| crystal | symmetry | system | experiment | method | remark | result |
|---|---|---|---|---|---|---|
| LaMgNO | P4/mmm, no. 123 | - | - | MACE-MPA-0 (machine-learned potential) | - | K0 100 GPa |
| Ga₅In₃Sb₈ | P3m1, no. 156 | - | - | PET-OMat-S (machine-learned potential) | without LO-TO splitting | highest Γ-point phonon frequency 202 cm-1 |
| thortveitite-type yttrium pyrosilicate | - | (001) in-plane biaxial strain of +1% | - | GGA-PBEsol | - | ε(0) 9 |
| AgAl₂Pd | P4/mmm, no. 123 | - | - | PET-OMat-S (machine-learned potential) | without LO-TO splitting | highest Γ-point phonon frequency 290 cm-1 |
| GaAlSe2 | P-6m2 | - | - | PET-OMAD-S+D3(BJ) (machine-learned potential) | - | arithmetic mean of the Voigt and Reuss shear moduli 22.93 GPa; Hill Young's modulus EH 57.45 GPa; c11 95.09 GPa; c12 29.46 GPa; c13 14.65 GPa; c33 56.70 GPa |
| AgPdPtTa | I4̄m2, no. 119 | lattice parameters set to TaRhPtPd values | - | r²SCAN | - | mean distance to the closest neighbouring atom 2.766 Å; mean distance d_avg of the 12 nearest atoms from the Ag site 2.775 Å |
| ZrPtZn | Cmcm | - | - | SevenNet-l3i5 (machine-learned potential) | without LO-TO splitting | highest Γ-point phonon frequency 197 cm-1 |
| FeIn₃ | P4₂/mnm, no. 136 | - | - | HSE | - | isotropic Poisson ratio (VRH) 0.243; aggregate compressional wave velocity VP 4.465 km s⁻¹; shear sound speed (polycrystalline) 2.602 km s⁻¹; θD from the mean sound velocity 313.5 K |
| Cd₂MgS₄Zn | P3m1, no. 156 | - | - | GGA-PBEsol | - | effective mass of electrons 0.16 m0 |
| Cd₅S₂Se₂Te₂Zn | Cm, no. 8 | - | - | HSE | - | computed energy band gap 1.4 eV |
| CaCu₂Pd | R3m, no. 160 | - | - | r2SCAN+rVV10 | - | formation energy -0.2 eV per atom |
| GaHI | Immm | - | - | HSE | - | computed energy band gap 2.5 eV |
| CoTa | Pm3̄m, no. 221 | - | - | DFT-LDA | not the ground state; doubtful; without LO-TO splitting | highest Γ-point phonon frequency 162 cm-1 |
| Al₂TaTi | Cmmm, no. 65 | - | - | PET-OMAD-S (machine-learned potential) | - | mean atomic volume 16 Å3/atom |
| IrMoTa₂ | Fm3̄m, no. 225 | - | - | HSE | - | formation energy -0.5 eV per atom |
| C₂GaGeMo₄ | P6̄m2, no. 187 | - | - | r²SCAN | - | intrinsic resistivity at 300 K 38 μΩ·cm |
| AlLa₂Zn₃ | Cm, no. 8 | - | - | r²SCAN | - | mean atomic volume 23 Å3/atom |
| CuNiP₂Sr₂ | Amm2, no. 38 | - | - | HSE | - | computed energy band gap 0.0 eV |
| InGa5BAs7 | R3m | -1.5% uniaxial strain along [0001] | - | GGA-PBEsol | - | mean atomic volume 22 Å3/atom |
| CeSnO4 | P4/nmm | 2 + 2 superlattice | - | GGA-PBEsol | - | effective mass of electrons 0.29 m0 |
| AgCsKSb | P2₁/m, no. 11 | (001) in-plane biaxial strain of -3.6% | - | DD-r2SCANH | - | computed Eg (direct) 2.017 eV |
| MgSe₂Te₃Zn₄ | I4̄m2, no. 119 | uniaxial [001] strain of +2.4%, laterally clamped | - | HISS+SOC | - | computed Eg (direct) 2.009 eV |
| PbZr₃ | Cmcm, no. 63 | - | - | GGA-PBEsol | - | lowest zone-center optical phonon frequency (negative if imaginary) 71.54 cm-1 |
| CoPt3 | C2/m | +1.2% biaxial strain in the (001) plane | - | r²SCAN | - | lowest zone-center optical phonon frequency (negative if imaginary) 83.68 cm-1 |
| BaLaNO | Cm, no. 8 | - | - | r2SCAN+D3(BJ) | doubtful | ε(0) 74 |
| Au₃In₂Mg | P3̄m1, no. 164 | - | - | HSE | doubtful: it includes the strain energy of another functional's geometry | formation energy -0.3 eV per atom |
| F₆HgMo | R3̄m, no. 166 | - | - | GGA-PBEsol | without LO-TO splitting | highest Γ-point phonon frequency 702 cm-1 |
| PSbTi₂ | P6₃/mmc, no. 194 | - | - | HSE | - | electronic density of states near the Fermi level (within about 0.2 eV) 0.281 states/eV per atom |
| LaMnSi | P4/nmm, no. 129 | lattice parameters set to LaMnGe values | - | r²SCAN | doubtful: it relaxed to a cell whose proportions differ from the given one's by over 8% | lowest zone-center optical phonon frequency (negative if imaginary) 99.24 cm-1 |
| tetragonal lanthanum vanadate | - | - | LaVO4 (P21/c): volume 13.90 Å³/atom (293 K, diffraction) | BEEF-vdW | - | mean atomic volume 16 Å3/atom |
| Ir₂NiW | P4/mmm, no. 123 | - | - | r²SCAN | - | formation energy -0.1 eV per atom |
| AuPt₅ | P4/mmm, no. 123 | (001) plane strained biaxially by +2.4%, remaining dimensions unchanged | - | r²SCAN | - | electronic density of states near the Fermi level (within about 0.2 eV) 1.452 states/eV per atom; strain energy Es 26.55 meV per atom; average in-plane stress (σxx + σyy)/2 (tensile > 0) 10.53 GPa |